Simulation summary

tetragonal Cu₃Pd (No. 139) was studied in r²SCAN, where its electrical resistivity at 300 K equals 2 μΩ·cm.

Within HSE06, cubic SnSi₃Ge₄ (No. 215) is found to have a calculated band-gap energy of 0.8 eV.

CdPbSnSe2Te (Imm2) was studied in r²SCAN, where its theoretical density equals 7.040 g/cm³, its average distance from each atom to its closest neighbor equals 2.911 Å, its average distance between Pb and its 6 nearest neighbours equals 3.126 Å and its average distance between Cd and its 6 nearest neighbours equals 2.984 Å.

monoclinic Sn₂Cd₂P₃Sb (No. 5) was studied in PET-OMat-S (machine-learned potential), where its average volume per atom equals 28 Å3/atom.

Within PBEsol, Ba6In2ON (Fm-3m) (remark: doubtful: the cell and its end members may not have kept one structure) is found to have a mixing energy relative to Ba₃InO and Ba₃InN in the Pm3̄m structure of -20.93 meV per atom.

hexagonal Ga₃AlAg₆La₂ (No. 187) (on the lattice of Sr2Ag6AlGa3) was studied in PET-OMat-S (machine-learned potential), where its lowest optical-branch frequency at the BZ center (negative for an imaginary mode) equals 46.31 1/cm.

Cu4SnSiS6 (Cm) was studied in HSE06, where its calculated band-gap energy equals 1.5 eV. Experiment gives Cu2Sn0.5Si0.5S3 (alloy, Cc) a band gap of 1.4 eV.

orthorhombic Zr₂CN (No. 59) was studied in LDA, where its electronic density of states near the Fermi level (within about 0.2 eV) equals 0.215 states/eV per atom.

monoclinic TiCs₂Cl₄Br₂ (No. 12) was studied in PBEsol, where its B0 equals 11 GPa.

Within PBEsol, orthorhombic FeMn (No. 65) (remark: doubtful) is found to have a net spin moment of 0.0 μ_B/atom.

cubic BiCo₄Mn₄Sb₃ (No. 215) was studied in r²SCAN (remark: doubtful), where its lowest optical-branch frequency at the BZ center (negative for an imaginary mode) equals 91.07 1/cm.

AlN was studied in HISS, where its calculated band-gap energy equals 6.6 eV. When it is measured, the band gap is 6.23 eV (wurtzite, direct).

Within PBEsol, cubic Li₄HF₃ (No. 221) (+1.5% shear strain between [110] and [001]) is found to have a static εr of 10.

tetragonal AlRu₃W₂ (No. 123) (on the lattice of Ti2Ru3Al) was studied in PBEsol, where its ρ0 × λ (∥ c) equals 15.67 10⁻¹⁶ Ω m².

Within r²SCAN, rhombohedral AgYSSe (No. 166) (remark: without LO-TO splitting) is found to have a highest Γ-point phonon frequency of 297 1/cm.

Within r²SCAN, monoclinic Bi₅Al₂Ga₃ (No. 5) is found to have an average volume per atom of 32 Å3/atom.

rhombohedral ZrBi₂SrO₆ (No. 148) was studied in r²SCAN, where its theoretical density equals 7.028 g/cm³, its average distance from each atom to its closest neighbor equals 2.190 Å, its length of lattice vector a equals 6.239 Å, its unit-cell edge length c equals 14.57 Å and its Sr-site bond length averaged over the 6 nearest neighbours equals 2.501 Å.

Within HSE06, orthorhombic ZnRh₂Ir (No. 65) is found to have an electronic density of states near the Fermi level (within about 0.2 eV) of 0.538 states/eV per atom and a mean carrier speed at the Fermi energy of 6.409 10⁵ m/s.

zinc-blende BeSe was studied in r²SCAN, where its length of lattice vector a equals 5.162 Å, its theoretical density equals 4.249 g/cm³ and its average distance from each atom to its closest neighbor equals 2.235 Å. In experiments on it, a = 5.13 Å (sphalerite) and the density is 4.315 g/cm³ (sphalerite).

Within PBEsol, cubic IrPbNaH₆ (No. 216) is found to have a B0 of 44 GPa.

Al2S2Te (I41md) was studied in MS1, where its hole effective mass (harmonic mean over directions) equals 1.888 m0.

Na2ScGaS4 (I-4) was studied in r2SCAN+D3(BJ) (remark: without LO-TO splitting), where its highest Γ-point phonon frequency equals 370 1/cm.

Within CHGNet 0.3.0 (machine-learned potential), cubic InTe (No. 225) (-3% uniaxial strain along [111], other dimensions held) is found to have a lowest optical-branch frequency at the BZ center (negative for an imaginary mode) of 20.56 1/cm.

cubic Rb₃OI (No. 221) was studied in HSE06, where its effective mass of electrons equals 0.33 m0.

Ta5V (P4/mmm) was studied in LDA, where its electronic density of states near the Fermi level (within about 0.2 eV) equals 1.481 states/eV per atom.

Cs2PdF6 (Fm-3m) was studied in rSCAN, where its calculated band-gap energy equals 2.7 eV.

YScIn2N4 (P2/m) was studied in LDA (remark: doubtful), where its hole effective mass (harmonic mean over directions) equals 0.593 m0.

chalcopyrite MgSiP₂ (-2% uniaxial strain along [110]) was studied in r2SCAN+D3(BJ), where its calculated smallest valence-to-conduction band gap at the same k-point equals 1.702 eV. As measured, unstrained MgSiP2 (chalcopyrite, I-42d) has a band gap of 2.34 eV (UV-vis-NIR transmittance).

Within PET-OMat-S (machine-learned potential), orthorhombic Al₆FeMn₃ (No. 38) is found to have an average volume per atom of 13 Å3/atom.

Within PBEsol, orthorhombic NiRhSr (No. 74) (on the lattice of CaRhNi) is found to have an electronic density of states near the Fermi level (within about 0.2 eV) of 0.740 states/eV per atom, a direction-averaged Drude plasma frequency of 3.902 eV and a mean ρ0 × λ over crystal directions of 12.93 10⁻¹⁶ Ω m².

trigonal PtBaTeO₆ (No. 149) was studied in MS1, where its average volume per atom equals 16 Å3/atom.

AgRu7 (P4/mmm) was studied in GFN1-xTB (tight binding), where its average volume per atom equals 15 Å3/atom.